{"formula": "CsClF", "sg": "I4/mmm", "xc": "PBEsol", "remark": "without LO-TO splitting", "top zone-centre optical mode [cm⁻¹]": 410}
{"formula": "GaBP2", "sg": "R3m", "xc": "GW (G0W0@r2SCAN)", "calculated electronic band gap [eV]": 1.30}
{"formula": "tetragonal Cu2ZnI4", "sg": "I-42m", "case": "-1% uniaxial strain along [100]", "xc": "evGW@r2SCAN", "calculated minimum vertical band gap [eV]": 3.453, "measured": "Cu2ZnI4 (I-42m): band gap 3.1 eV (film, optical absorption)"}
{"formula": "tetragonal BaLu2ZnSe5", "sg": "I4/mcm", "xc": "r2SCAN", "mh* (harmonic average over directions) [m₀]": 0.573}
{"formula": "Sc2S", "sg": "P-3m1", "xc": "HSE06", "remark": "doubtful: it includes the strain energy of another functional's geometry", "heat of formation [eV per atom]": -1.37}
{"formula": "tetragonal Sc3AgGa2", "sg": "P4/mmm", "xc": "PET-OMat-S (machine-learned potential)", "remark": "doubtful: it relaxed to a cell whose proportions differ from the given one's by over 8%", "V/N [Å³ per atom]": 19.3}
{"formula": "monoclinic Cs2Li2ThO4", "sg": "C2/m", "case": "on the lattice of Rb2Li2ThO4", "xc": "LDA", "calculated electronic band gap [eV]": 2.58}
{"formula": "cubic MgHf2In", "sg": "Fm-3m", "xc": "r2SCAN", "density [g cm⁻³]": 9.807, "mean nearest-neighbour (NN) spacing [Å]": 3.010, "lattice parameter a [Å]": 6.952, "mean Hf-site bond distance (CN = 8) [Å]": 3.010}
{"formula": "tetragonal ZnHg4S4Te", "sg": "I-4", "xc": "HSE06", "V/N [Å³ per atom]": 26.2}
{"formula": "monoclinic MoCu2", "sg": "C2/c", "xc": "EAM (force field)", "VRH shear modulus G [GPa]": 46.88, "polycrystalline Young's modulus (Hill) [GPa]": 124.1, "Poisson's ratio νH in the Hill approximation": 0.323, "aggregate compressional wave velocity VP [km/s]": 4.483, "aggregate shear-wave velocity VS [km/s]": 2.292, "Debye temperature derived from elastic moduli [K]": 318.4}
{"formula": "rhombohedral SnInSeS", "sg": "R3m", "xc": "SevenNet-0 (machine-learned potential)", "V/N [Å³ per atom]": 28.5}
{"formula": "tetragonal FePdNi", "sg": "I4mm", "xc": "r2SCAN", "C12 [GPa]": 107.6, "C13 [GPa]": 166.1, "C33 [GPa]": 243.8, "C44 [GPa]": 100.2, "largest on-site spin moment [μ_B]": 3.182, "Poisson's ratio νH in the Hill approximation": 0.341}
{"formula": "HfRu4Zn2Ge", "sg": "P4/mmm", "xc": "HSE06", "calculated electronic band gap [eV]": 0.00}
{"formula": "tetragonal VPd", "sg": "P4/nmm", "xc": "SCAN", "average DOS within approximately ±0.2 eV of the Fermi level [states/eV per atom]": 0.955}
{"formula": "orthorhombic Cu4Si", "sg": "Cmmm", "xc": "r2SCAN", "average DOS within approximately ±0.2 eV of the Fermi level [states/eV per atom]": 0.334, "Drude ħω_p (rms average over x, y and z) [eV]": 7.662, "ρ0λ averaged over transport directions [10⁻¹⁶ Ω m²]": 8.024}
{"formula": "trigonal K3Cl2Br", "sg": "P-3m1", "xc": "SevenNet-0+D3(BJ) (machine-learned potential)", "V/N [Å³ per atom]": 32.1}